## (110) strontium pyrovanadate surface (space group C2/m), 5.9 Å film
DFT-HSE06 results
computed smallest direct gap: 5.006 eV
expt.: bulk Sr2V2O7 (P-1): band gap 2.97 eV (powder, UV-visible absorption edge)

## (100) Al2BP2As surface (space group I-4m2), 3.6 Å film
HSEsol results
computed smallest direct gap: 2.434 eV

## (010) brookite titanium dioxide surface, 9.2 Å film
DFT-HSE06 results
computed smallest direct gap: 4.130 eV
expt.: bulk TiO2 (brookite, Pbca): band gap 3.2 eV (direct)

## (100) Ga2AsSb surface (space group P2_1), 7.6 Å film
BEEF-vdW results
remark: doubtful: the gap is so narrow that the bands may be crossed or inverted
computed smallest direct gap: 0.307 eV
expt.: bulk GaAs0.5Sb0.5 (alloy, F-43m): band gap 0.81 eV

## W2S3Te (space group C2/m)
HSE06+D3(BJ) results
computed smallest direct gap: 1.826 eV
hole mass (harmonic mean over directions): 0.732 m_e

## 14H-PbI2 (space group P3m1), sheet, 4 layers
DFT-HSE06 results
computed smallest direct gap: 3.012 eV
expt.: PbI2 (R-3m): band gap 2.98 eV (film, 1 layer, scanning tunnelling spectroscopy)

## scheelite-type ScVO4 (space group I41/a), (001) surface, 7.9 Å film
DFT-PBEsol results
computed smallest direct gap: 2.472 eV
expt.: bulk ScVO4 (I41/amd): optical gap 3.49 eV (77 K, lowest band of the luminescence excitation spectrum)

## (11-20) GaAl3N3As surface (space group P3m1), 4.9 Å film
HSE03+SOC results
computed smallest direct gap: 1.682 eV

## GaAlAsSb (space group R3m), (11-20) surface, 8.4 Å film
DFT-HSE06 results
computed smallest direct gap: 1.821 eV

## InSb3S2Te4 (space group P1)
HSE06+D3(BJ) results
computed smallest direct gap: 1.017 eV
hole mass (harmonic mean over directions): 0.276 m_e

## (11-20) MgCd4S3Se2 surface (space group R3m), 6.3 Å film
DFT-HSE06 results
computed smallest direct gap: 2.716 eV

## lithium azide (LiN3) (space group C2/m), (010) slab, 6.6 Å film
DFT-HSE06 results
computed smallest direct gap: 5.583 eV

## YCuSi (space group P63/mmc), (11-20) surface, 4.1 Å film
DFT-HSE06 results
computed smallest direct gap: 0.744 eV

## (10-10) Pb2CdSe3 surface (space group P-3m1), 3.6 Å film
DFT-HSE06 results
computed smallest direct gap: 1.402 eV

## (010) Pb4SnS3Se2 surface (space group Cm), 4.2 Å film
DFT-HSE06 results
computed smallest direct gap: 2.289 eV

## MgGaNO (space group Pca2_1)
HISS results
computed smallest direct gap: 4.256 eV

## (100) ScCuOS surface (space group P4/nmm), 10.8 Å film
DFT-r2SCAN results
remark: doubtful: the cells may differ in a second way, such as a distortion that only some of them made, so their differences needn't come from the stated change
computed smallest direct gap: 1.973 eV

## Ba2Cu2O3, thin (100)-oriented layer, about 13 Å thick (on the ordered crystal's own axes)
HISS results
computed smallest direct gap: 3.876 eV

## (110) InGaP2 surface (space group Pmc2_1), 10.3 Å film
DFT-HSE06 results
computed smallest direct gap: 2.083 eV
expt.: bulk Ga0.5In0.5P (alloy, F-43m): band gap 1.9 eV (298 K, direct, disordered, lattice-matched to GaAs, spectroscopic ellipsometry)

## WMoS2Te2 (space group Pm)
GW (G₀W₀@r2SCAN) results
computed smallest direct gap: 1.403 eV

## GaAlBAs3 (space group Imm2)
vdW-DF3-opt2 results
computed smallest direct gap: 0.736 eV

## (010) Ba3MgGe2 surface (space group Ibam), 15.3 Å film
DFT-r2SCAN results
computed smallest direct gap: 0.419 eV

## (110) chalcopyrite CuBSe2 surface, 7.4 Å film
DFT-HSE06 results
computed smallest direct gap: 2.292 eV

## (010) CaBi2O4 surface (space group Fdd2), 8.9 Å film
DFT-r2SCAN results
computed smallest direct gap: 2.724 eV